## YSeH in P-6m2, +2.4% axial strain along [11-20] at fixed cross-section
GW (G₀W₀@PBE) results
theoretical band gap: 2.27 eV

## BaCoP in P213
DFT-PBE results
volume: 20.9 Å³ per atom

## Li2TaNbO6 in Fm-3m
DFT-PBEsol results
formation energy: -2.58 eV per atom

## TiGeSiO6 in P2, -1.2% uniaxial strain parallel to [001]
DFT-r2SCAN results
theoretical band gap: 4.75 eV

## ilmenite-type MnSnO3, applied [11-20]–[0001] shear of +1.5%
rigid-ion Morse (force field) results
remark: not the ground state
energy relative to the unstrained cell: 0.439 meV/atom
shear stress: 0.772 GPa

## FePdPt2 in P4/mmm, lattice parameters set to FePdNi2 values
DFT (LDA) results
density of states within about 0.2 eV of the Fermi level: 1.188 states/eV per atom
spin polarisation near the Fermi level: -38.12 %
largest spin moment on one atom: 2.589 μB

## HfZrVN3 in Imm2, (001) biaxial strain, ε = +1%
DFT-PBEsol results
density of states within about 0.2 eV of the Fermi level: 0.465 states/eV per atom
spin polarisation near the Fermi level: 20.94 %
largest spin moment on one atom: 1.199 μB
energy relative to the unstrained cell: 3.100 meV/atom
mean in-plane stress, positive in tension: 4.821 GPa

## Ba2TiRuO6 in P4/mmm, -1.5% biaxial strain in the (001) plane
DFT-PBEsol results
remark: doubtful
magnetic moment: 0.00 μB per atom

## PdNiGeSi in Pmc21, +2.4% uniaxial strain along [100], other dimensions held
DFT-PBE results
density of states within about 0.2 eV of the Fermi level: 0.249 states/eV per atom

## InGaBi2 in P-4m2
vdW-DF-cx results
formation energy: 0.01 eV per atom

## YScInN3 in P3m1
DFT-PBE results
remark: without LO-TO splitting
highest zone-center phonon: 573 cm⁻¹

## GaY2BN4 in Pm
DFT-PBEsol results
lattice constant a: 4.881 Å
lattice constant b: 3.282 Å
lattice constant c: 5.853 Å
density: 5.572 g/cm³
mean distance to the nearest neighbour: 1.816 Å
β of the conventional cell: 92.41 °

## HfZrTi2Se8 in Pmm2, (001) biaxial strain, ε = +1%
GFN1-xTB (tight binding) results
theoretical band gap: 0.00 eV

## Zn4SbB3O10 in Cm
HSE06@PBE results
theoretical band gap: 3.41 eV

## zinc-blende InSb in F-43m
PET-MAD-S 1.6+D3(BJ) (machine-learned potential) results
remark: without LO-TO splitting
highest zone-center phonon: 179 cm⁻¹
experiment: highest zone-centre phonon 179.5 cm⁻¹ (300 K, THz-TDS and far-FTIR reflectivity)

## Nb3FeCo3B7 in Cmcm
DFT-PBE results
formation energy: -0.60 eV per atom

## Sr2AlNbO6 in P4/mmm
HSE06@PBE results
theoretical smallest direct gap: 3.129 eV

## NbTi2Mo3N6 in P3m1, at 5 GPa
DFT-PBEsol results
theoretical band gap: 0.00 eV

## K2NiF4-type Ca2SiO4 in I4/mmm
DFT-PBE results
volume: 10.9 Å³ per atom
experiment: Ca2SiO4 (P21/c): volume 12.32 Å³/atom (diffraction)

## LiZnPS4 in I-4, ε_biax = -4.5% in the (001) plane, all other strains zero
SevenNet-l3i5 (machine-learned potential) results
energy relative to the unstrained cell: 19.37 meV/atom
mean in-plane stress, positive in tension: -3.452 GPa

## Se in P3121, applied [11-20]–[1-100] shear of +1.5%
PBE+D3 results
energy relative to the unstrained cell: 0.174 meV/atom
shear stress: 0.145 GPa

## 2H-Ge, +2.4% uniaxial strain parallel to [11-20]
AM05 results
remark: without LO-TO splitting
highest zone-center phonon: 282 cm⁻¹
experiment: unstrained Ge (4-layer polytype, P63/mmc): highest zone-centre phonon 299 cm⁻¹ (powder, Raman)

## WSSe, 2D sheet, uniaxial strain of +2% in the sheet plane, transverse to the shortest primitive vector
PET-OMat-S (machine-learned potential) results
remark: without LO-TO splitting
highest zone-center phonon: 394 cm⁻¹

## hexagonal Rb3Sb in P63/mmc
optB88-vdW results
volume: 48.9 Å³ per atom

## Zn3SSe2 in I-4m2
PET-OMat-S (machine-learned potential) results
formation energy: -0.74 eV per atom

## CdHgSe2 in P3m1, (0001) biaxial strain, ε = +1%
DFT-r2SCAN results
lattice constant a: 4.406 Å
lattice constant c: 7.053 Å
density: 6.594 g/cm³
mean distance to the nearest neighbour: 2.677 Å
shortest distance from Se to its first shell of neighbours: 2.671 Å
longest distance from Se to its first shell of neighbours: 2.694 Å

## Ni5Te8 in P-3m1, (11-20) biaxial strain, ε = -0.8%
DFT-PBE results
strain normal to the (11-20) plane: 0.575 %

## CdCl2 in R-3m, ε_biax = +3% in the (0001) plane, all other strains zero
PBE+D3(BJ) results
electron effective mass: 0.39 electron masses

## MnCoV2O6 in R3
PBE+U results
largest spin moment on one atom: 4.510 μB

## HfO2 in Pca21, applied [100]–[010] shear of +4.5%
PET-MAD-S 1.6 (machine-learned potential) results
energy relative to the unstrained cell: 9.314 meV/atom
shear stress: 5.913 GPa

## 4H-SiC in P63mc, -1% uniaxial strain along [11-20]
GFN1-xTB (tight binding) results
lowest optical phonon at the zone centre (negative if imaginary): 168.8 cm⁻¹

## CoO in R3m, (0001) biaxial strain, ε = -2%
DFT-PBEsol results
theoretical band gap: 0.00 eV